Computed values

Within PBE, ErPt2Al intermetallic (R-3m) is found to have a volume of 17.9 Å³ per atom.

Within r²SCAN, MnNi2Zn2 (P4/m) is found to have a density of 8.32 g/cm³, an energy above competing phases of 22 meV/atom, a cohesive energy of 3.32 eV/atom and a states at Fermi level of 0.30 per eV per atom.

Within r²SCAN+rVV10, the potassium thallium chloride K2TlCl3 (Immm) is found to have a net moment of 0.00 μB per atom.

Within r²SCAN+rVV10, Dion–Jacobson layered perovskite RbCa2Ta3O10 is found to have a shear modulus of 40 GPa and a Young's modulus of 106 GPa.

the calcium chromium telluride CaCr2Te4 (Imma) was studied in r²SCAN, where its density equals 5.44 g/cm³, its cohesive energy equals 3.39 eV/atom and its states at Fermi level equals 0.066 per eV per atom.

the cesium palladium phosphide CsPd2P2 (Cmcm) was studied in PBEsol, where its volume equals 24.0 Å³ per atom.

TbPd3PtCd3 intermetallic (R-3m) was studied in r²SCAN, where its volume equals 17.9 Å³ per atom.

beta-Ni2P2O7 was studied in r²SCAN+U, where its volume equals 10.5 Å³ per atom. Experiment gives Ni2P2O7 (P21/c) a volume of 10.71 Å³/atom (diffraction).

the niobium rhodium boride NbRh2B2 (Cc) was studied in r²SCAN, where its volume equals 11.3 Å³ per atom.

GdGaAl intermetallic (P-6m2) was studied in r²SCAN (remark: metallic, and in good metals electrons carry most of the heat), where its Debye mean of the sound speeds equals 3.14 km/s, its highest sound speed in any direction equals 5.26 km/s, its lowest sound speed in any direction equals 2.26 km/s, its acoustic impedance of a polycrystal equals 30.4 MRayl and its least lattice thermal conductivity at 300 K by Cahill's model equals 0.69 W/(m K).

Within HSE06, Rb2CaMgI6 (Fm-3m) is found to have a calculated band gap of 3.72 eV.

Within HSE06, the lithium strontium indium arsenide LiSrInAs2 (I-4m2) is found to have a calculated least direct gap of 0.66 eV.